When RbKAuP (rubidium potassium gold phosphide) (space group P21/m) is calculated with r2SCAN (remark: doubtful), the εs is 11.8.
We ran LDA on Ti3Ir2Pt intermetallic (space group P4/mmm) (+1.2% biaxial strain in the (001) plane) (remark: doubtful) and found that its strain energy per atom is 4.949 meV per atom.
Measurements on LaSi2 (I41/amd) find a = 4.3, c = 13.84 Å and a density of 5 g/cm³ (tetragonal, ThSi2 type). We ran r2SCAN on alpha-ThSi2-type LaSi2 (space group I41/amd) and found that its unit cell dimension a is 4.388 Å, its c is 13.63 Å, its calculated density is 4.938 g/cc and its mean nearest-neighbour (NN) spacing is 2.603 Å.
We ran r2SCAN-L on TiNb2Ga (space group P4/mmm) and found that its E_f is -0.25 eV per atom.